sphalerite ZnTe, -1.5% isotropic strain within the (001) plane | Stillinger-Weber (force field) | total energy per atom referenced to zero strain 2.776 meV/atom | avg. in-plane stress (+ = tension) -1.061 GPa
InAuO2 (P6_3/mmc, #194) | DFT (PBE) (remark: doubtful) | electronic density of states near the Fermi level (within about 0.2 eV) 0.060 states/eV per atom
CdNaSi (P4/nmm, #129) | r2SCAN meta-GGA | average volume per atom 23.0 A^3/atom
CuPt-ordered In2PAs | PET-OMAD-S (machine-learned potential) | average volume per atom 26.8 A^3/atom
hcp Cd (P6_3/mmc, #194) | DFT (PBE) | elastic modulus C13 44.60 GPa | elastic modulus C33 59.77 GPa | elastic modulus C44 4.41 GPa | Voigt-Reuss-Hill Poisson ratio ν_VRH 0.440 | polycrystalline P-wave velocity 2.656 km/s | isotropic aggregate V_S 0.867 km/s [measured: C13 = 40.6 GPa (single crystal, 298 K), C33 = 50.9 GPa (at 300 K, by ultrasonic pulse-echo, on a single crystal), C44 = 18.5 GPa (hexagonal, single crystal, 293 K, isothermal), Poisson's ratio = 0.3 (293 K, isotropic solid), longitudinal speed of sound = 2.78 km/s (plate (bulk) velocity), transverse speed of sound = 1.5 km/s (polycrystal, 293 K)]
TaWN2 (P3m1, #156), lattice fixed to that of WMoN2 | r2SCAN meta-GGA | nearest-neighbor distance averaged over all atoms 1.963 Å | average distance from the Ta site to its 4 nearest neighbors 2.046 Å
niccolite (NiAs), -2% isotropic strain within the (0001) plane | DFT (PBEsol) | c-axis resistivity–mean free path product 7.769 10⁻¹⁶ Ω m² | total energy per atom referenced to zero strain 8.525 meV/atom | avg. in-plane stress (+ = tension) -5.075 GPa
Hg3CdSe4 (P-43m, #215) | DFT (PBEsol) | crystallographic density D_x 7.435 g/cm^3 | nearest-neighbor distance averaged over all atoms 2.647 Å | a-axis length 6.128 Å | avg. distance from Hg to its 4 NNs 2.657 Å | avg. distance from Cd to its 4 NNs 2.641 Å
3C-SiC | Tersoff (force field) (remark: without LO-TO splitting) | ω_max(Γ) 990 cm^-1 [measured: highest zone-centre phonon = 797.5 cm⁻¹ (3C (zinc blende), 292 K, FTIR reflectance)]
MoPt2-type Pt2W | DFT (PBEsol) | average volume per atom 15.0 A^3/atom
InGaN2 (R3m), +1.2% uniaxial strain along [0001] | HSE06@PBE | computed minimum direct band gap 1.105 eV [measured: In0.5Ga0.5N (alloy, wurtzite, P63mc): band gap = 1.75 eV (film, 295 K, optical absorption)]
Ti4CN3 (P4/mmm, #123) | DFT (PBEsol) | minimum optical phonon frequency ω_min at the Γ point (imaginary modes negative) 202.5 cm^-1 | ρ_ab (phonon-limited, 300 K) 16.82 μΩ cm | c-axis ρ_e-ph at 300 K 16.58 μΩ cm | λ 0.601 | electron mean free path at 300 K 4.660 nm
cubic BAs (F-43m, #216) | DFT (PBEsol) (remark: without LO-TO splitting) | ω_max(Γ) 691 cm^-1 [measured: highest zone-centre phonon = 698 cm⁻¹ (zinc blende, single crystal, 294 K, Raman spectroscopy)]
ZnSiN2 (P3m1) | DFT-LDA | electron effective mass m* 0.25 m_e
GaBNP (P3m1, #156), +3% isotropic strain within the (0001) plane | DFT (PBEsol) | isotropic aggregate V_S 5.103 km/s | Debye temperature from elastic constants 724.0 K
B1 CaSe, at 3 GPa | revPBE+D3(BJ) | electron effective mass m* 0.34 m_e
alpha-Ti | PET-OMat-S (machine-learned potential) | shear modulus (VRH average) 60.31 GPa | VRH Young's modulus 152.5 GPa | elastic modulus C11 196.1 GPa | elastic modulus C12 45.57 GPa | elastic modulus C13 72.09 GPa | elastic modulus C33 202.6 GPa [measured: shear modulus = 44 GPa (alpha, hcp, commercially pure), Young's modulus = 120 GPa (typical value), C11 = 160 GPa (α (hcp), single crystal, 298 K), C12 = 90 GPa (α (hcp), single crystal, 298 K), C13 = 69 GPa (hcp), C33 = 181 GPa (hcp)]
B1 LiCl | DFT (PBEsol) | computed minimum direct band gap 6.313 eV [measured: band gap = 9.4 eV (rock salt, mostly low-temperature values)]
NbTaN2 (P4/mmm, #123) | DFT (PBEsol) | minimum optical phonon frequency ω_min at the Γ point (imaginary modes negative) -247.9 cm^-1
NiAs-type PtSb (P63/mmc) | DFT (PBEsol) | minimum optical phonon frequency ω_min at the Γ point (imaginary modes negative) 53.44 cm^-1 | ρ_ab (phonon-limited, 300 K) 15.62 μΩ cm | electron mean free path at 300 K 6.709 nm
delta′-NbN, biaxially strained by +2.4% in the (0001) plane, cell otherwise fixed | DFT (PBE) | electronic density of states near the Fermi level (within about 0.2 eV) 0.226 states/eV per atom | average v_F 4.742 10⁵ m/s
zinc-blende GaAs | RPBE | electron effective mass m* 0.03 m_e [measured: electron mass = 0.066 m_e]
Cd2SSe (P-4m2, #115), +2% strain along [001], no Poisson relaxation | Stillinger-Weber (force field) | total energy per atom referenced to zero strain 3.102 meV/atom | uniaxial stress σ (positive in tension) 1.877 GPa
hexagonal LiO (P6_3/mmc, #194), at 4.5 GPa | HSEsol | computed minimum direct band gap 4.458 eV [measured: LiO (P63/mmc) at ambient pressure: optical gap = 3.0 eV (powder, 295 K, UV/Vis diffuse reflectance)]